Calculated properties

Calculations on the (11$\bar{2}$0) surface of B$_2$NP [No. 160] (slab thickness = 7.2 Å) with HSE06 yield a theoretical band gap of 1.05 eV.
Calculations on the (100) surface of Al$_2$PAs [No. 115] (slab thickness = 17.9 Å) with HSE06 yield a theoretical band gap of 1.73 eV.
Calculations on ScSbSeTe$_2$ [No. 160] with PBE+D3(BJ) yield a theoretical band gap of 0.00 eV.
Calculations on Sn$_2$GeSiO$_8$ [No. 2] with AM05 yield a theoretical band gap of 1.63 eV.
With PBEsol, we obtain for the (11$\bar{2}$0) surface of GaAlO$_3$ [No. 148] (slab thickness = 9.8 Å) a theoretical band gap of 2.34 eV. As measured, GaAlO3 (alloy, R-3c) has a band gap of 6.45 eV (film, XPS energy-loss onset).
Calculations on the (100) surface of Ga$_4$AlPAs$_4$ [No. 119] (slab thickness = 8.0 Å) with PBEsol yield a theoretical band gap of 0.95 eV.
Calculations on a (100) film of SnSi (about 11 Å thick) with PBE+rVV10L yield a theoretical band gap of 0.00 eV.
Calculations on NbVB$_4$ [No. 71] with PBEsol yield a theoretical band gap of 0.00 eV.